Computed values

## C15 MgZn$_2$, ε$_{biax}$ = -3% in the (001) plane
r²SCAN results
V/N: 15.5 Å3/atom
measured: unstrained MgZn2 (P63/mmc): volume 16.23 Å³/atom (diffraction)